Task: estimate the r2SCAN+rVV10 result for Sn₂MnTe₄ (R-3m, no. 166) (using the Ge₂MnTe₄ cell parameters).
Answer: net magnetic moment μ 0.56 μ_B/atom

Task: estimate the HSE result for schneiderhöhnite (Fe₄As₅O₁₃) (remark: not the ground state).
Answer: net magnetic moment μ 0.86 μ_B/atom

Q: What does PBEsol+SOC give for RbLi₂CrO₄ (I-42m, no. 121) (ferromagnetic order)?
A: The net magnetic moment μ is 0.12 μ_B/atom.

Q: What does GGA-PBEsol give for LiNi₅ (R32, no. 155)?
A: The net magnetic moment μ is 0.44 μ_B/atom.

Q: What does HSE give for VTe₂ (P6₃mc, no. 186) ((0001) plane strained biaxially by +2.25%, remaining dimensions unchanged) (remark: doubtful)?
A: The net magnetic moment μ is 0.46 μ_B/atom.

Q: What does TASK give for Sr2CuCrO3S (Pmmn) (spins parallel)?
A: The net magnetic moment μ is 0.37 μ_B/atom.

Task: estimate the r²SCAN result for CaLa₂IrO₆ (R-3, no. 148) (using the CaLa₂CoO₆ cell parameters).
Answer: net magnetic moment μ 0.10 μ_B/atom

Q: What does HSE12s give for CoZrO₃ (R-3, no. 148)?
A: The net magnetic moment μ is 0.60 μ_B/atom.

Q: What does AM05 give for Bi₂FeAlO₆ (P4/mmm, no. 123)?
A: The net magnetic moment μ is 0.17 μ_B/atom.

In experiments on Fe3Sn (P63/mmc), the net moment is 1.7 μB/atom (at 2 K, by SQUID magnetometry, on a single crystal).
Q: What does AM05 give for Fe₃Sn (P6₃/mmc, no. 194)?
A: The net magnetic moment μ is 1.65 μ_B/atom.

Q: What does GGA-PBEsol give for Ca2CoNi3P4 (P-4m2)?
A: The net magnetic moment μ is 0.12 μ_B/atom.

Task: estimate the HSE result for DyRu₂BP (Cmcm, no. 63) ((001)-plane biaxial strain: -1.5%).
Answer: net magnetic moment μ 1.01 μ_B/atom